Simulation summary

Task: estimate the WC result for Li₂TiF₆ (lithium hexafluorotitanate) in P3̄1m, #162.
Answer: computed Eg 4.75 eV

Task: estimate the PBEsol result for Cs₂SeCl₄Br₂ in I4/mmm, #139 ((001) plane strained biaxially by +3%).
Answer: static dielectric constant ε0 8.1

Q: What does r2SCAN give for ordered Ga₀.₂₅Al₀.₇₅N in Cm, #8 ((001) plane strained biaxially by -0.5%)?
A: The distance from gallium to the furthest atom in its first coordination sphere is 1.951 Å and the strain perpendicular to the (001) plane is 0.337 %.

Task: estimate the r2SCAN result for Rb₂LiRhBr₆ in P3̄m1, #164 (+2% [112̄0] uniaxial strain).
Answer: atomic volume 30.7 Å3/atom

Task: estimate the PBEsol result for Cr3Si-type Ta₃Pt (remark: without LO-TO splitting).
Answer: ω_max(Γ) 233 cm⁻¹

Task: estimate the LDA result for ScHfRuCo in F4̄3m, #216.
Answer: ΔHf -0.59 eV/atom

Q: What does r2SCAN give for Er₂SbSe in R3̄m, #166?
A: The ΔHf is -1.65 eV/atom.

Task: estimate the HSE06 result for LaPt₃P in P4mm, #99.
Answer: computed Eg 0.00 eV
In the lab, LaPt3P (antiperovskite-based tetragonal, P4/nmm) shows a band gap of 0 eV (a metal, no gap).

Q: What does PET-OMat-S (machine-learned potential) give for ZnSe (zinc selenide) in Fm3̄m, #225 ((001) plane strained biaxially by +2%) (remark: without LO-TO splitting)?
A: The ω_max(Γ) is 77 cm⁻¹.
Experimentally, unstrained ZnSe (zinc blende, F-43m) has a highest zone-centre phonon of 205 cm⁻¹ (powder, 300 K, Raman scattering).

Task: estimate the r2SCAN+rVV10 result for Sc₃NiZn₂ in P4/mmm, #123.
Answer: atomic volume 17.3 Å3/atom

Task: estimate the r2SCAN+D3(BJ)-ATM result for BaAgAuF6 in C2 (remark: without LO-TO splitting).
Answer: ω_max(Γ) 602 cm⁻¹

Q: What does WC give for HfAuAgZn in F-43m?
A: The DOS near EF (about ±0.2 eV) is 0.353 states/eV per atom, the average Fermi velocity is 6.362 10⁵ m/s and the elastic constant C12 is 148.7 GPa.

Q: What does SevenNet-l3i5 (machine-learned potential) give for Mo3Cu2 in I4/mmm (remark: doubtful: it relaxed to a cell whose proportions differ from the given one's by over 8%; without LO-TO splitting)?
A: The ω_max(Γ) is 218 cm⁻¹.

Task: estimate the PBEsol result for YInSe2 in R-3m.
Answer: K0 43 GPa

Task: estimate the r2SCAN result for TiNiC in P6̄2m, #189.
Answer: unit cell dimension a 5.630 Å, unit cell dimension c 3.157 Å, density ρ 6.817 g/cm³ and ⟨dNN⟩ 2.178 Å

Task: estimate the LDA result for Cu₃Ag in Cmmm, #65 (remark: without LO-TO splitting).
Answer: ω_max(Γ) 291 cm⁻¹